Computed values

1. HgBr2 (space group Cmc21): HSE06 calculated minimum direct band gap 3.49 eV; vs experiment: band gap = 3.3 eV
2. BaHfN2 (space group P63/mmc, hexagonal): HSE06 calculated minimum direct band gap 1.31 eV; vs experiment: BaHfN2 (P4/nmm): smallest direct gap = 2.18 eV (298 K, diffuse reflectance)
3. NaPbSeBr (space group P4/nmm, tetragonal): HSE06 calculated minimum direct band gap 1.56 eV
4. CuCdSbSe4 (space group I-4, tetragonal): HSE06 calculated minimum direct band gap 0.96 eV
5. AlAsO4 (space group I-4, tetragonal): HSE06 calculated minimum direct band gap 6.69 eV
6. orthorhombic perovskite ErAlO3: HSE06 (remark: 4f levels left out) calculated minimum direct band gap 7.80 eV
7. berlinite (AlPO4) (space group P3121, trigonal): HSE06 calculated minimum direct band gap 7.82 eV
8. K3GeF7 (space group P4/mbm): HSE06 calculated minimum direct band gap 7.20 eV
9. MgIn2S4 (space group Imma): r2SCAN calculated minimum direct band gap 1.52 eV
10. glaserite-type Tl2MoO4: r2SCAN+rVV10 calculated minimum direct band gap 3.39 eV
11. Mg2ZnWN4 (space group Pmn21, orthorhombic): PBEsol calculated minimum direct band gap 3.19 eV, calculated fundamental gap including spin–orbit effects 3.09 eV
12. RbCu2VS4 (space group Ama2): r2SCAN calculated minimum direct band gap 1.40 eV; vs experiment: band gap = 1.45 eV (optical measurement)